Computed values

| Compound | Space group | System | Method | Cell volume per atom [Å³/atom] | measured |
|---|---|---|---|---|---|
| CeNiGe3 | #42 | - | MACE-MPA-0 (machine-learned potential) | 18.5 | - |
| HfZr2B6 | #191 | - | DFT-PBEsol | 10.0 | - |
| Ti6O | #162 | biaxial ε∥ = -2%, (11-20) plane | DFT-r2SCAN | 14.9 | unstrained Ti6O (P-31m): volume = 15.43 Å³/atom (diffraction) |
| BaB2C2 | #140 | - | PET-OMAD-S (machine-learned potential) | 13.0 | - |
| In2Ga2SSe3 | #6 | biaxial ε∥ = -3%, (001) plane | r2SCAN+D4 | 25.3 | - |
| BaZn4GeSi2 | #123 | - | HISS+SOC | 19.4 | - |
| Ir2B3 | #194 | - | PET-OMAD-S (machine-learned potential) | 9.9 | - |
| Nb3Pd | #65 | - | DFT-PBEsol | 16.7 | - |